Within r2SCAN+rVV10, rutile-type zirconium oxide (space group P42/mnm) is found to have a cell volume per atom of 12.8 Å3/atom. Measurements on ZrO2 (P21/c) find a volume of 11.74 Å³/atom (diffraction).
Sn4Si (space group P-3) was studied in r2SCAN, where its D_calc equals 5.24 g/cc, its energy above the lowest-energy combination of other phases equals 86 meV atom⁻¹, its E_coh per atom equals 3.46 eV atom⁻¹ and its N(EF) equals 0.12 per eV per atom.
orthorhombic Mg2BO4H (space group Ama2) was studied in r2SCAN+rVV10, where its formation energy per atom equals -2.50 eV atom⁻¹.
CuAu2O4 (space group Fddd) was studied in HSE06, where its computed direct band gap equals 2.64 eV.
tetragonal VTi3N4 (space group I4/mmm) was studied in r2SCAN, where its magnetic moment equals 0.00 μB/atom.
cubic MoTi (space group Pm-3m) (double counting: fixed, kelvin: 600) was studied in PBEsol+DMFT at 600 K with a fixed double counting, paramagnetic, where its DMFT bandgap Eg in the PM phase equals 0.0 eV, its DMFT quasiparticle mass enhancement m*/mb equals 1.10, its Sommerfeld parameter γ per f.u. in dynamical mean-field theory (DMFT) equals 10.1 mJ/(mol K²), its maximum single-axis long-lived local moment of the paramagnetic phase from DMFT equals 0.20 Bohr magnetons and its highest DMFT-calculated instantaneous local moment along the quantization axis equals 1.78 Bohr magnetons.
Within r2SCAN+D4, trigonal GeAsSe (space group P-3m1) is found to have a D_calc of 5.13 g/cc, an energy above the lowest-energy combination of other phases of 63 meV atom⁻¹ and a N(EF) of 0.05 per eV per atom. Experiment gives GeAsSe (Pnna) a density of 5.03 g/cm³ (X-ray density, X-ray diffraction).
Within HSE06, rhombohedral Al2MnNiO6 (space group R3) is found to have a cell volume per atom of 8.9 Å3/atom.
tetragonal Ga2TeSe2 (space group I41md) was studied in a fit to the RPA's screening (on r2SCAN's bands), where its range-separation parameter equals 1.17 Å⁻¹.
Within r2SCAN+rVV10, orthorhombic CdHgSe2 (space group Pna21) is found to have a D_calc of 6.81 g/cc, an energy above the lowest-energy combination of other phases of 19 meV atom⁻¹ and an E_coh per atom of 2.34 eV atom⁻¹.
a cubic Fe3MnV4(111) slab (space group Im-3m) was studied in r2SCAN, where its specific surface energy equals 2.58 J m⁻².
Within r2SCAN, a C14 Fe2Hf(10-10) slab (space group P63/mmc) is found to have a specific surface energy of 2.52 J m⁻².
tetragonal SiB10P10 (space group I41md) was studied in r2SCAN, where its D_calc equals 2.94 g/cc, its energy above the lowest-energy combination of other phases equals 29 meV atom⁻¹ and its E_coh per atom equals 5.22 eV atom⁻¹.
cubic CaHfB6H24 (space group Fm-3) was studied in r2SCANh, where its H2 removal energy averaged over the entire H2 content equals 0.28 eV per molecule and its theoretical gravimetric H2 release capacity equals 7.86 %.
orthorhombic Nb2RuO6 (space group P212121) was studied in r2SCAN, where its D_calc equals 6.38 g/cc, its energy above the lowest-energy combination of other phases equals 21 meV atom⁻¹ and its E_coh per atom equals 6.45 eV atom⁻¹.
Within the RPA on formation and cohesion (on r2SCAN's orbitals), hexagonal BiAgBa (space group P63/mmc) is found to have a formation energy from exact exchange plus RPA correlation (EXX+RPA) of -0.78 eV atom⁻¹ and a cohesive energy in the random-phase approximation of 3.13 eV atom⁻¹.